Crystal  Symmetry  Method  Result  observed
BaV2O2F8  P-1  HSE06  computed min. direct gap 5.65 eV; theoretical density 2.25 g/cm3; energy above the convex hull of competing phases -39 meV per atom  -
Ru2TaIn  Fm-3m  HSE06  computed min. direct gap 0.47 eV  -
YCo(BO3)2  C2, #5  r2SCAN+U  computed min. direct gap 1.39 eV  -
Fe4GeO8  P6_3mc, #186  HSE06  computed min. direct gap 2.87 eV  -
Cs2KAu3Bi2  P2_1/m, #11  r²SCAN  computed min. direct gap 1.19 eV  -
tetragonal molybdenum dioxide  -  HSE06  computed min. direct gap 0.68 eV; theoretical density 6.38 g/cm3  MoO2 (rutile-type): density 6.47 g/cm³
Na3BiO4  P2/c, #13  HSE06  computed min. direct gap 2.72 eV  band gap 2.61 eV (monoclinic, powder)
CsK2Si2NH4F20  P2_1, #4  HSE06  computed min. direct gap 6.63 eV  -
NaAgSe  P4/nmm, #129  HSE06  computed min. direct gap 0.94 eV  -
HfV6Te8  P-3m1, #164  HSE06  computed min. direct gap 1.00 eV; computed electronic band gap E_g with SOC included 0.65 eV  -
nickel sulphate (NiSO4)  Cmcm, #63  r2SCAN+U  computed min. direct gap 3.95 eV  -
CdZn4O5  Pna2_1, #33  r²SCAN  computed min. direct gap 0.87 eV  -
TlBiO4  Pmc21  r²SCAN  computed min. direct gap 0.06 eV  -
BaCuRuO5  P4_2/mmc, #131  HSE06  computed min. direct gap 2.26 eV  -
calcium sulphate (CaSO4)  I-4, #82  r²SCAN  computed min. direct gap 5.76 eV  -
In2MoO5  C2/c, #15  r2SCAN+U  computed min. direct gap 1.01 eV  -
Cs2Ba2Te3  I4/mmm  HSE06  computed min. direct gap 1.88 eV; computed electronic band gap E_g with SOC included 1.75 eV  -
Y2ScZrO5N  P1, #1  HSE06  computed min. direct gap 4.87 eV  -
SrFe4O7  P-31c  r2SCANh  computed min. direct gap 2.83 eV; theoretical density 4.60 g/cm3; energy above the convex hull of competing phases 11 meV per atom  -
K2Ag4Te3  C2/m, #12  HSE06  computed min. direct gap 0.75 eV; computed electronic band gap E_g with SOC included 0.66 eV  -
TiTaO3F3  R3, #146  HSE06  computed min. direct gap 4.45 eV  -
V5O12  P2_1/c, #14  r2SCAN+U  computed min. direct gap 0.74 eV  -
Cu2MoO4  R-3, #148  r2SCAN+U+rVV10  computed min. direct gap 1.75 eV  -
FeScGeSe5  P-1, #2  r2SCAN+rVV10  computed min. direct gap 0.66 eV  -
CdTeS3  P2_1/c, #14  r²SCAN  computed min. direct gap 2.14 eV  -
V3Te2Se  R-3m, #166  r2SCAN+rVV10  computed min. direct gap 1.01 eV  -
Ba2Zn5Mn2As2Te4Se2  P-4m2  HSE06  computed min. direct gap 1.31 eV; computed electronic band gap E_g with SOC included 1.27 eV  -
Sr2GeO3  P6_3cm, #185  r²SCAN  computed min. direct gap 2.46 eV  -
zinc gallium selenide (ZnGa2Se4)  P2_1/m, #11  HSE06  computed min. direct gap 1.83 eV  ZnGa2Se4 (defective stannite, I-42m): band gap 2.32 eV (single crystal, 298 K, optical absorption)
Mg2Zr5O12  P-1, #2  HSE06  computed min. direct gap 5.72 eV  -
Ag3F8  P2_1/c, #14  HSE06  computed min. direct gap 2.42 eV  -
KSr5Ru3Ta2O18  R3, #146  r²SCAN  computed min. direct gap 0.35 eV  -